DFT results

We ran optB88-vdW on hcp Dy in P6₃/mmc and found that its average volume per atom is 30.8 Å3/atom. When it is measured, the volume is 31.52 Å³/atom (diffraction).

When Mo is calculated with optB86b-vdW, the elastic stiffness constant C33 is 476 GPa, the elastic stiffness constant C44 is 104 GPa and the elastic stiffness constant C66 is 104 GPa. Experimentally, it has a C44 of 110 GPa (single crystal, 293 K, ultrasonic).

We ran MS2 on cubic CaTiO₃ and found that its a-axis lattice constant is 3.853 Å. In experiments on CaTiO3 (Pm-3m), a = 3.81 Å (E2_1 (perovskite type), listed as cubic, diffraction).

When tetragonal Fe₂B in I4/mcm is calculated with revPBE+D3, the magnetic moment is 1.17 μ_B/atom. In experiments on it, the saturation moment per atom is 1.27 μB (0 K, absolute saturation).